First-principles data

PBE gives HoNiSi (space group Pnma) a formation energy of -0.83 eV per atom.
PET-MAD-S 1.6 (machine-learned potential) predicts that orthorhombic TiTaW₆ (space group Pmmm, no. 47) (biaxially strained by -0.8% in the (001) plane) has a volume of 16.1 Å³ per atom.
When unstrained FeAl (Pm-3m) is measured, the ordered moment is 0 μB (for Fe). r2SCAN predicts that FeAl (space group Pm-3m) (+2% uniaxial strain along [001]) has a density of states within about 0.2 eV of the Fermi level of 0.765 states/eV per atom, a mean Fermi velocity of 2.780 10⁵ m/s, a spin polarisation near the Fermi level of -78.28 %, a largest spin moment on one atom of 0.892 μB, an energy relative to the unstrained cell of -2.023 meV/atom and a uniaxial stress, positive in tension of -8.374 GPa.
PBE predicts that rhombohedral YInN₂ (space group R3̄m, no. 166) has a hole mass (harmonic mean over directions) of 0.651 m_e, a shear modulus (Hill average) of 77.33 GPa, a Young's modulus (Hill average) of 199.0 GPa, an elastic constant C11 of 302.3 GPa and an elastic constant C12 of 97.69 GPa.
When unstrained CaZn2P2 (CaAl2Si2 type, P-3m1) is measured, a = 4.038, c = 6.836 Å (X-ray diffraction). PBEsol gives trigonal CaZn₂P₂ (space group P3̄m1, no. 164) (biaxially strained by -1.5% in the (112̄0) plane) a lattice constant a of 3.950 Å, a lattice constant c of 6.631 Å, a density of 4.267 g/cm³, a mean distance to the nearest neighbour of 2.479 Å, a shortest distance from Zn to its first shell of neighbours of 2.386 Å and a longest distance from Zn to its first shell of neighbours of 2.481 Å.
PBE predicts that tetragonal Ca₂BiVO₆ (space group I4/m, no. 87) has a formation energy of -2.23 eV per atom.
PBEsol gives monoclinic Mg₂Te₃O₈ (space group C2/c, no. 15) a hole mass (harmonic mean over directions) of 1.379 m_e.
PBE gives orthorhombic InGaAlP₃ (space group Imm2, no. 44) a formation energy of -0.41 eV per atom.
rev-vdW-DF2 predicts that orthorhombic CrSBr (space group Pmmn, no. 59) has a volume of 22.0 Å³ per atom.
Experimentally, SnO2 (P42/mnm) has a volume of 11.91 Å³/atom (diffraction). PBEsol predicts that cassiterite (SnO₂) has a volume of 12.7 Å³ per atom.
PBEsol gives hexagonal SiC (space group P6₃/mmc, no. 194) a density of states within about 0.2 eV of the Fermi level of 0.106 states/eV per atom and an energy relative to the R3m structure of -39.15 meV/atom.
In experiments on unstrained CuGaS2 (I-42d), the volume is 18.72 Å³/atom (diffraction). SevenNet-l3i5 (machine-learned potential) predicts that CuGaS2 (space group R-3m) (+3% biaxial strain in the (0001) plane) has a volume of 16.5 Å³ per atom.
LDA predicts that trigonal ordered W₀.₅Mo₀.₅Se₁.₅Te₀.₅ (space group P3m1, no. 156) (-2.25% [112̄0] uniaxial strain) has a hole mass (harmonic mean over directions) of 1.280 m_e.
PBEsol predicts that orthorhombic K₂PO₃F (space group Pnma, no. 62) (+2.4% strain along the [100] axis, no transverse cell relaxation) has an energy relative to the unstrained cell of 0.742 meV/atom and a uniaxial stress, positive in tension of 0.844 GPa.
PBE+U predicts that tetragonal EuCu₉Si₄ (space group I4/mcm, no. 140) has a formation energy of -0.23 eV per atom.
r2SCAN gives monoclinic C₃Si₅ (space group Pm, no. 6) a density of states within about 0.2 eV of the Fermi level of 0.136 states/eV per atom.
PBEsol gives orthorhombic ordered W₀.₅Mo₀.₅ (space group Cmmm, no. 65) (biaxially strained by -1% in the (100) plane) a lattice constant a of 3.165 Å, a lattice constant b of 4.398 Å, a lattice constant c of 4.409 Å, a density of 15.14 g/cm³, a mean distance to the nearest neighbour of 2.709 Å and a shortest distance from W to its first shell of neighbours of 2.709 Å.
rev-vdW-DF2 gives Sc2Ge2Te5 (space group P-3m1) (at 8 GPa) a volume of 24.7 Å³ per atom.
PBEsol predicts that monoclinic InAl₅PAs₅ (space group Cm, no. 8) has a calculated band gap of 1.12 eV.
PET-OMat-S (machine-learned potential) gives rhombohedral Ga₂CS (space group R3m, no. 160) (-2% [0001] uniaxial strain) a lowest optical phonon at the zone centre (negative if imaginary) of 94.80 cm⁻¹.
r2SCAN predicts that SiSn (space group P-6m2) has a density of 4.496 g/cm³, a mean distance to the nearest neighbour of 2.485 Å, a lattice constant a of 4.231 Å, a lattice constant c of 6.994 Å and a mean distance from the Sn site to its 4 nearest neighbours of 2.660 Å.
PBEsol gives orthorhombic TaSbO₅ (space group Amm2, no. 38) (-2.4% [010] uniaxial strain) a lattice constant a of 3.845 Å, a lattice constant b of 3.770 Å, a lattice constant c of 13.18 Å, a density of 6.654 g/cm³, a mean distance to the nearest neighbour of 1.922 Å and a shortest distance from O to its first shell of neighbours of 1.866 Å.
PET-MAD-S 1.6 (machine-learned potential) gives vacancy-ordered double perovskite Cs₂SnCl₆ (space group Fm3̄m, no. 225) (biaxially strained by +1.5% in the (001) plane) an energy relative to the unstrained cell of 0.603 meV/atom and a mean in-plane stress, positive in tension of 0.208 GPa.
PBE predicts that cubic PtNiSi (space group F4̄3m, no. 216) has a density of states within about 0.2 eV of the Fermi level of 0.633 states/eV per atom and a mean Fermi velocity of 6.451 10⁵ m/s.